Q: What does PBE give for Mn₂OTe (R3̄m) (remark: doubtful: it includes the strain energy of another functional's geometry)?
A: The enthalpy of formation is -0.40 eV per atom.

Task: estimate the PBE result for Si8C7Ge (Pm) (+1% biaxial strain in the (001) plane).
Answer: cell volume per atom 11.8 Å³ per atom

Task: estimate the r2SCAN result for Ti₂IrNiSi₂ (Pmn2₁) ((100)-plane biaxial strain: -1.5%).
Answer: cell length a 3.791 Å, b 6.125 Å, c lattice constant 7.024 Å, density 8.203 g/cm3, mean NN distance 2.418 Å and minimum first-shell coordination distance d_min of Ir 2.344 Å

Task: estimate the PBEsol result for cadmium pyroantimonate (Fd3̄m).
Answer: calculated band-gap energy 0.55 eV

Task: estimate the PBE+U result for MgMn₅O₈ (C2).
Answer: cell length a 8.287 Å, b 8.210 Å, c lattice constant 6.308 Å and cell angle beta (conventional cell) 131.0 deg

When unstrained EuGa4 (BaAl4-type tetragonal, I4/mmm) is measured, a = 4.396, c = 10.661 Å (300 K, powder XRD).
Task: estimate the PBE result for EuGa₄ (I4/mmm) ((001)-plane biaxial strain: +4.5%).
Answer: cell length a 4.630 Å, c lattice constant 10.22 Å, density 6.531 g/cm3, mean NN distance 2.752 Å, minimum first-shell coordination distance d_min of Eu 3.448 Å and distance from europium to the furthest atom in its first coordination sphere 3.504 Å

Task: estimate the PBE+D3(BJ) result for SnOS (P4/nmm).
Answer: mean density of states in a window of roughly ±0.2 eV centred on E_F 0.439 states/eV per atom

In the lab, unstrained SiC (cubic, F-43m) shows a smallest direct gap of 6.0 eV (300 K).
Task: estimate the GFN1-xTB (tight binding) result for 15R-silicon carbide (+1% [0001] uniaxial strain, lateral dimensions fixed).
Answer: calculated smallest direct gap 3.097 eV

Task: estimate the HSE06 result for Ge9Si (R3m).
Answer: calculated smallest direct gap 0.919 eV

Q: What does rev-vdW-DF2 give for WMoO6 (Pmn21) (+1% biaxial strain in the (010) plane)?
A: The CBM effective mass is 0.89 m_0.

Task: estimate the PBEsol result for Na₄H₃F (Pm3̄m) (under uniaxial strain of +1% in the [110] direction).
Answer: cell volume per atom 13.4 Å³ per atom

Task: estimate the rev-vdW-DF2 result for antimony trichloride (R3̄) (at 1 gigapascals).
Answer: hole effective mass (harmonic mean over directions) 2.041 m_0

Q: What does SevenNet-0 (machine-learned potential) give for HgZnSSe (P3m1) (-4.5% (0001) biaxial strain, out-of-plane dimension fixed)?
A: The E(ε) − E(0) is 39.61 meV atom⁻¹ and the mean in-plane stress σ_∥ (positive = tensile) is -6.275 GPa.

In the lab, InS (Pnnm) at ambient pressure shows a volume of 23.29 Å³/atom (diffraction).
Q: What does PBE give for orthorhombic indium monosulfide (at 1 gigapascals)?
A: The cell volume per atom is 23.9 Å³ per atom.

Q: What does PET-MAD-S 1.6 (machine-learned potential) give for ordered HgS₀.₅Se₀.₅ (R3̄m)?
A: The bulk modulus B is 65 GPa.

Q: What does PBE give for CuZnSSe (P3m1) (+2% (101̄0) biaxial strain, out-of-plane dimension fixed)?
A: The mean NN distance is 2.364 Å, the minimum first-shell coordination distance d_min of S is 2.339 Å and the distance from sulfur to the furthest atom in its first coordination sphere is 2.370 Å.